First-principles data

1. Ga4B2P4SbAs (C222): HSE06 calculated band gap 0.85 eV
2. rock salt ZrN (Fm-3m), Cr at the Zr position, 3.7% Cr: r2SCAN lattice constant a 4.575 Å, mean distance from the doped site to its 6 nearest neighbours 2.202 Å, change in volume per atom -0.755 %
3. ZnMgSr, (001)-cut slab, about 8 Å thick (on the ordered crystal's own axes), with Eu for the outermost Sr: PBEsol net magnetic moment 2.38 μB per atom
4. Nb4IrPd3Si4 (Pm), neutral Pd-on-Nb antisite (site 2 of 4), 24-atom cell: r2SCAN mean outward shift of the defect site's first shell of neighbours -0.001 Å, largest shift of a host atom 0.079 Å
5. V2WNbO8 (Cm), F at the O position (site 4 of 8), 1 in 24: HSE06 (remark: doubtful: it includes the strain energy of another functional's geometry) substitution energy 0.03 eV
6. TiRh8, (110) film, about 11 Å thick ({100} on the underlying cubic axes), with Pd for the outermost Rh: BLYP work function 4.50 eV
7. Ga6CoBa (P4/mmm): SOGGA density of states within about 0.4 eV of the Fermi level 0.522 states/eV per atom
8. WPuC2 (Pnma), neutral Pu monovacancy, 32-atom cell, from the pure elements: MACE-MPA-0 (machine-learned potential) formation energy 4.93 eV
9. Gd2CuO4 (Cmce), neutral Gd vacancy, 28-atom cell: PBEsol mean outward shift of the defect site's first shell of neighbours 0.156 Å, largest shift of a host atom 0.369 Å
10. SbVO4 (P21/c), (001) surface, 7.7 Å film: HSE06 (remark: not the ground state; doubtful: it includes the strain energy of another functional's geometry) surface energy 1.34 J/m²
11. MnBiVO5 (P1), Ti substituting for V, 1 in 4: r2SCAN calculated widest gap near the Fermi level 0.798 eV, calculated gap between filled and empty levels 0.798 eV [experimental value: undoped MnBiVO5 (P-1): band gap = 1.8 eV (powder, diffuse reflectance)]
12. Fe2MgO4 (P2/m), Cd at the Fe position, 1 in 8: PBEsol lattice constant a 5.222 Å, lattice constant b 3.096 Å, lattice constant c 5.268 Å, mean distance from the doped site to its 4 nearest neighbours 2.144 Å, change in volume per atom 2.423 %
13. AlCoRuTa (F-43m), Ga at the Al position, 1 in 8: r2SCAN substitution energy 0.63 eV
14. TaTiBa2O6 (Fm-3m), Hf at the Ta position, 1 in 4: HSE06 substitution energy -2.24 eV
15. Zr2C (C2/m), Cl substituting for C, 1 in 12: PBEsol density of states within about 0.4 eV of the Fermi level 0.598 states/eV per atom
16. Ba, (0001)-cut slab, about 14 Å thick: LDA+U density of states within about 0.2 eV of the Fermi level 1.771 states/eV per atom
17. (100) InMg2NaSe4 surface (I-42m), 15.6 Å film: r2SCAN ionization potential 5.71 eV
18. Cs2CaMnF6 (Fm-3m), Cl substituting for F, 1 in 18: DD-r2SCANH calculated widest gap near the Fermi level 8.683 eV, calculated gap between filled and empty levels 8.683 eV, net spin moment of the cell 15 μB, largest spin moment on one atom 4.561 μB
19. In4PAs2Sb (I-42m), Sn substituting for In, 1 in 16: HSE06 calculated widest gap near the Fermi level 0.228 eV, calculated gap between filled and empty levels 0.000 eV
20. Pd13Si2 (P-1), As at the Si position, 1 in 4: r2SCAN lattice constant a 5.024 Å, lattice constant b 6.477 Å, lattice constant c 7.475 Å, mean distance from the doped site to its 7 nearest neighbours 2.485 Å, change in volume per atom 0.813 %
21. V2SnO6 (P-31m): SevenNet-l3i5 (machine-learned potential) lowest optical phonon at the zone centre (negative if imaginary) 129.7 cm⁻¹
22. VNb2TaN4 (P-6m2), W at the vanadium position, 1 in 4: HSE06 density of states within about 0.4 eV of the Fermi level 0.084 states/eV per atom
23. MgPSe3 (R-3), sheet, 1 layer: HSE06+D3 calculated smallest direct gap 3.086 eV, hole mass (harmonic mean over directions) 0.530 m_e
24. Cu2SnTe3 (Cm): MACE-MPA-0 (machine-learned potential) volume 29.5 Å³ per atom
25. Ge2N2O (Cmc2_1), Se at the N position, 1 in 16: HSE06 (remark: doubtful: it includes the strain energy of another functional's geometry) substitution energy 3.68 eV
26. (110) PtSr2H6 surface (Cmce), 10.2 Å film: PBEsol surface energy 0.68 J/m²
27. Zr4Ti2NbN7 (R-3m), Sc substituting for Zr (site 2 of 2), 25% Sc: r2SCAN density of states within about 0.4 eV of the Fermi level 0.351 states/eV per atom
28. Ga3Rh2Sr2 (C2/m), Ni at the Rh position, 1 in 8: r2SCAN substitution energy 0.84 eV
29. Mn2LaBaS5 (P4/mmm), neutral La monovacancy, 36-atom cell, from the pure elements: PBEsol (remark: not the ground state) formation energy 6.78 eV
30. Ta3Ru4Ga (C2/m): PET-MAD-S 1.6 (machine-learned potential) (remark: doubtful) volume 15.3 Å³ per atom
31. Cr3Si-type AlMo3, Bi at the Mo position, 16.7% Bi: MS2 density of states within about 0.4 eV of the Fermi level 0.760 states/eV per atom
32. Rb3CsC4O4 (Amm2): r2SCAN formation energy -0.96 eV per atom